{"compound": "stannous bromide (SnBr₂)", "space_group": "P3̄m1", "method": "rev-vdW-DF2", "crystal density [g/cm^3]": 4.533, "mean nearest-neighbour (NN) spacing [Å]": 3.013, "a-axis length [Å]": 4.323, "unit cell dimension c [Å]": 6.304, "average Sn-site bond length (4 nearest neighbors) [Å]": 3.013, "lab value": "SnBr2 (Pnma): density = 4.92 g/cm³"}
{"compound": "diamond-cubic Ge", "space_group": "Fd-3m", "method": "DFT-PBE", "crystal density [g/cm^3]": 5.050, "mean nearest-neighbour (NN) spacing [Å]": 2.494, "a-axis length [Å]": 5.759, "average Ge-site bond length (4 nearest neighbors) [Å]": 2.494, "lab value": "density = 5.32 g/cm³ (diamond, 298 K), a = 5.658 Å (diamond, table headed low temperature)"}
{"compound": "WCrO₆", "space_group": "P2₁/m", "method": "rev-vdW-DF2", "crystal density [g/cm^3]": 5.644, "mean nearest-neighbour (NN) spacing [Å]": 1.728, "a-axis length [Å]": 3.896, "length of lattice vector b [Å]": 3.621, "unit cell dimension c [Å]": 13.84, "conventional-cell β [°]": 90.06}
{"compound": "Hf₄TaC₅", "space_group": "I4/mmm", "method": "DFT-PBEsol", "crystal density [g/cm^3]": 13.30, "mean nearest-neighbour (NN) spacing [Å]": 2.259, "a-axis length [Å]": 3.233, "unit cell dimension c [Å]": 22.82, "average Ta-site bond length (6 nearest neighbors) [Å]": 2.263}
{"compound": "WSnS₄", "space_group": "P6̄m2", "method": "rev-vdW-DF2", "crystal density [g/cm^3]": 5.944, "mean nearest-neighbour (NN) spacing [Å]": 2.511, "a-axis length [Å]": 3.379, "unit cell dimension c [Å]": 12.17, "average S-site bond length (3 nearest neighbors) [Å]": 2.511}
{"compound": "rock-salt indium monotelluride", "system": "under uniaxial strain of -1% in the [001] direction", "method": "DFT-PBE", "crystal density [g/cm^3]": 6.518, "mean nearest-neighbour (NN) spacing [Å]": 3.112, "minimum first-shell distance around In [Å]": 3.112, "maximum first-shell bond length around indium [Å]": 3.150, "strain averaged over the two transverse directions [%]": 0.208, "lab value": "unstrained InTe (tetragonal, I4/mcm): density = 6.29 g/cm³"}
{"compound": "CrTiMoN₃", "space_group": "P3m1", "method": "DFT-PBE", "crystal density [g/cm^3]": 6.919, "mean nearest-neighbour (NN) spacing [Å]": 2.092, "a-axis length [Å]": 2.981, "unit cell dimension c [Å]": 7.418, "average Mo-site bond length (6 nearest neighbors) [Å]": 2.183}
{"compound": "B2 ZrRh", "method": "DFT-r2SCAN", "crystal density [g/cm^3]": 9.140, "mean nearest-neighbour (NN) spacing [Å]": 2.840, "a-axis length [Å]": 3.279, "average Zr-site bond length (8 nearest neighbors) [Å]": 2.840, "lab value": "a = 3.255 Å (diffraction)"}
{"compound": "Nb₂TiVO₈", "space_group": "Cmm2", "method": "DFT-PBEsol", "crystal density [g/cm^3]": 5.216, "mean nearest-neighbour (NN) spacing [Å]": 1.970, "a-axis length [Å]": 6.640, "length of lattice vector b [Å]": 6.645, "unit cell dimension c [Å]": 5.954, "average Ti-site bond length (6 nearest neighbors) [Å]": 1.978}
{"compound": "TaNb₂C₃", "space_group": "Immm", "method": "DFT-PBE", "crystal density [g/cm^3]": 9.916, "mean nearest-neighbour (NN) spacing [Å]": 2.233, "a-axis length [Å]": 3.166, "length of lattice vector b [Å]": 4.482, "unit cell dimension c [Å]": 9.508, "average C-site bond length (6 nearest neighbors) [Å]": 2.240}
{"compound": "RhPt₂", "space_group": "Immm", "method": "DFT-PBE", "crystal density [g/cm^3]": 18.09, "mean nearest-neighbour (NN) spacing [Å]": 2.756, "a-axis length [Å]": 2.778, "length of lattice vector b [Å]": 3.916, "unit cell dimension c [Å]": 8.321, "average Rh-site bond length (12 nearest neighbors) [Å]": 2.772}
{"compound": "BaPbGe₂O₆", "space_group": "P4/mmm", "method": "DFT-PBE", "crystal density [g/cm^3]": 7.954, "mean nearest-neighbour (NN) spacing [Å]": 2.123, "a-axis length [Å]": 3.943, "unit cell dimension c [Å]": 7.865, "average Ge-site bond length (6 nearest neighbors) [Å]": 1.970}
{"compound": "ReMoO₆", "space_group": "Amm2", "method": "rVV10", "crystal density [g/cm^3]": 6.218, "mean nearest-neighbour (NN) spacing [Å]": 1.824, "a-axis length [Å]": 3.788, "length of lattice vector b [Å]": 3.803, "unit cell dimension c [Å]": 14.02, "average Re-site bond length (5 nearest neighbors) [Å]": 1.883}
{"compound": "Au₃Sb", "space_group": "Pmmn", "method": "DFT-PBEsol", "crystal density [g/cm^3]": 15.58, "mean nearest-neighbour (NN) spacing [Å]": 2.898, "a-axis length [Å]": 4.774, "length of lattice vector b [Å]": 5.822, "unit cell dimension c [Å]": 5.465, "shortest interatomic distance involving Au [Å]": 2.886}
{"compound": "rock-salt tin(II) sulfide", "method": "DFT-PBEsol", "crystal density [g/cm^3]": 5.319, "mean nearest-neighbour (NN) spacing [Å]": 2.866, "a-axis length [Å]": 5.731, "average Sn-site bond length (6 nearest neighbors) [Å]": 2.866, "lab value": "a = 5.8 Å (diffraction); SnS (orthorhombic, Pnma): density = 5.08 g/cm³"}
{"compound": "Ga₂AlSbAs₂", "space_group": "Imm2", "method": "DFT-PBEsol", "crystal density [g/cm^3]": 4.897, "mean nearest-neighbour (NN) spacing [Å]": 2.501, "a-axis length [Å]": 4.125, "length of lattice vector b [Å]": 4.127, "unit cell dimension c [Å]": 17.45, "average Sb-site bond length (4 nearest neighbors) [Å]": 2.613}
{"compound": "MnTa", "space_group": "Pmmn", "method": "DFT-PBE", "remark": "not the ground state", "crystal density [g/cm^3]": 12.44, "a-axis length [Å]": 2.713, "length of lattice vector b [Å]": 4.573, "average Mn-site bond length (12 nearest neighbors) [Å]": 2.811}
{"compound": "GeSn₅N₈", "space_group": "F4̄3m", "system": "under uniaxial strain of -3% in the [001] direction", "method": "DFT-r2SCAN", "crystal density [g/cm^3]": 7.369, "mean nearest-neighbour (NN) spacing [Å]": 2.042, "minimum first-shell distance around Ge [Å]": 1.960, "maximum first-shell bond length around germanium [Å]": 1.960, "strain averaged over the two transverse directions [%]": 0.986}
{"compound": "GaLuO₃", "space_group": "C2/m", "method": "DFT-PBE", "crystal density [g/cm^3]": 7.387, "mean nearest-neighbour (NN) spacing [Å]": 1.927, "a-axis length [Å]": 13.23, "length of lattice vector b [Å]": 3.313, "unit cell dimension c [Å]": 6.120, "conventional-cell β [°]": 101.2, "lab value": "GaLuO3 (phase not stated): density = 8.8 g/cm³"}
{"compound": "Bi2ScFeO6", "space_group": "Cm", "method": "DFT-PBE", "crystal density [g/cm^3]": 6.912, "mean nearest-neighbour (NN) spacing [Å]": 2.000, "a-axis length [Å]": 6.371, "length of lattice vector b [Å]": 5.936, "unit cell dimension c [Å]": 7.813, "conventional-cell β [°]": 91.56}
{"compound": "MgHgCl₂Br₂", "space_group": "Cm", "method": "PBE+D3(BJ)", "crystal density [g/cm^3]": 4.790, "mean nearest-neighbour (NN) spacing [Å]": 2.610, "a-axis length [Å]": 12.48, "length of lattice vector b [Å]": 3.844, "unit cell dimension c [Å]": 6.725, "conventional-cell β [°]": 101.7}
{"compound": "Mg₆S₃Te₂Se", "space_group": "P31m", "method": "DFT-PBE", "crystal density [g/cm^3]": 2.937, "mean nearest-neighbour (NN) spacing [Å]": 2.537, "a-axis length [Å]": 7.386, "unit cell dimension c [Å]": 6.896, "average Mg-site bond length (4 nearest neighbors) [Å]": 2.610}
{"compound": "linnaeite (tricobalt tetrasulfide)", "method": "DFT-PBEsol", "crystal density [g/cm^3]": 5.293, "mean nearest-neighbour (NN) spacing [Å]": 2.129, "a-axis length [Å]": 9.148, "Co-site bond distance averaged over the first neighbor shell [Å]": 2.192, "lab value": "density = 4.9 g/cm³ (linnaeite, cubic), a = 9.42 Å (H1_1 (spinel type), diffraction)"}
{"compound": "ZrPtSi₂", "space_group": "Pmma", "method": "DFT (LDA)", "crystal density [g/cm^3]": 8.949, "mean nearest-neighbour (NN) spacing [Å]": 2.551, "a-axis length [Å]": 7.322, "length of lattice vector b [Å]": 3.638, "unit cell dimension c [Å]": 4.771, "average Zr-site bond length (12 nearest neighbors) [Å]": 2.899}